Calculated properties

r2SCAN+rVV10 predicts that O1 Pb1 (No. 186) has an atomic volume of 19.3 Å3/atom. In experiments on O1 Pb1 (P4/nmm), the volume is 19.65 Å³/atom (30 K, diffraction).

GGA-PBEsol gives Bi2 Mn1 O9 Sr3 (No. 164) a magnetic moment of 0.21 μB per atom.

r²SCAN predicts that Ga1 N5 Sc4 (No. 87) (remark: doubtful) has a CBM effective mass of 0.36 m₀.

r²SCAN gives La1 Lu1 O8 V2 (No. 119) (-2.4% biaxial strain in the (100) plane, other dimensions held) an average nearest-neighbor distance ⟨d_NN⟩ of 1.800 angstrom, a shortest La–X distance (X in the first shell) of 2.324 angstrom and a longest La–X distance (X = first-shell neighbor) of 2.511 angstrom.

HISS predicts that Au1 Ni2 Ta2 (No. 127) has a calculated bandgap energy of 0.00 eV.

MACE-MPA-0 (machine-learned potential) predicts that Mg4Pt2GaPb (P-6m2) has an atomic volume of 19.6 Å3/atom.

GGA-PBEsol gives Eu3 Pt4 Sc1 (No. 123) (remark: without LO-TO splitting) a maximum zone-center phonon frequency (no LO-TO splitting) of 229 cm⁻¹.

GGA-PBEsol gives Au1 F6 Ta1 (No. 132) a mean high-frequency relative permittivity of 3.023, a zero-frequency electronic refractive index (directional average) of 1.739 and a lowest optical phonon frequency at Γ (imaginary shown as negative) of -63.37 cm⁻¹.

MS2 gives Au2 C1 Co1 Mg1 (No. 123) (on the lattice of MgRh2CoC) a calculated bandgap energy of 0.00 eV.

r²SCAN predicts that Mg1 Pd2 Zr1 (No. 123) has an enthalpy of formation of -0.67 eV per atom.

PBEsol+DMFT predicts that Rb1 Ru1 S2 (No. 15) (at 1.5 GPa) has a largest screened d-shell local moment in the paramagnetic phase of 0.271 μB, a highest instantaneous on-site magnetic moment of the d electrons of 1.610 μB and a quasiparticle mass enhancement factor m*/m_b of 1.181.

optB88-vdW predicts that Po2 Rb2 Zn1 (No. 72) has an enthalpy of formation of -0.81 eV per atom.